Computed values

HfSSe in P3m1, under 4 GPa pressure; evGW0@r2SCAN; computed smallest direct gap: 2.022 eV
ordered Cs1.5RbLi0.5Sb in R-3m; evGW@r2SCAN; computed smallest direct gap: 2.386 eV
KNa2OPS3 in Cm; DD-PBE0; computed smallest direct gap: 5.598 eV
Al5P3Se3 in Pmm2; r²SCAN; computed smallest direct gap: 1.324 eV
ordered CdS0.25Se0.5Te0.25 in R3m; HISS+SOC; computed smallest direct gap: 0.854 eV
GaSb3Se3Te3 in Pm, in the InSb3Se3Te3 lattice; r2SCAN+rVV10+SOC; computed smallest direct gap: 0.672 eV
MgZn4S3Se2 in R3m; HSE06; computed smallest direct gap: 2.726 eV
AgAs2Ba2Li in P-6m2, in the LiBa2AgP2 lattice; GGA-PBEsol; computed smallest direct gap: 0.518 eV
RaAuOF in P4/nmm; HSE12s; computed smallest direct gap: 0.772 eV; hole mass (harmonic mean over directions): 0.956 m_e
Au2BeSiTe4 in I-4, in the BeAg2SiTe4 lattice; GGA-PBEsol (remark: doubtful: the gap is so narrow that the bands may be crossed or inverted); computed smallest direct gap: 0.123 eV
KNa4CuO2Se in P4/mmm; GW (G0W0@r2SCAN); computed smallest direct gap: 3.222 eV
SrHfO3 in Cmcm, +1.5% biaxial strain in the (010) plane; GGA-PBEsol; computed smallest direct gap: 3.894 eV; vs experiment: SrHfO3 (Pnma): band gap 6.1 eV (film, spectroscopic ellipsometry)
antifluorite Mg2Ge in Fm-3m; HSE06; computed smallest direct gap: 1.765 eV; vs experiment: smallest direct gap 1.64 eV
PtSSi in Pca21, under 10 GPa pressure; HSE06; computed smallest direct gap: 2.612 eV
γ-trisilicon tetranitride in Fd-3m, under biaxial strain of +2% in the (111) plane; HSE06; computed smallest direct gap: 4.267 eV; energy relative to the unstrained cell: 17.21 meV/atom; mean in-plane stress, positive in tension: 16.19 GPa; vs experiment: unstrained Si3N4 (c (cubic), Fd-3m): band gap 4.8 eV
Ce2N2S in P-3m1; DD-RSH-CAM; computed smallest direct gap: 2.435 eV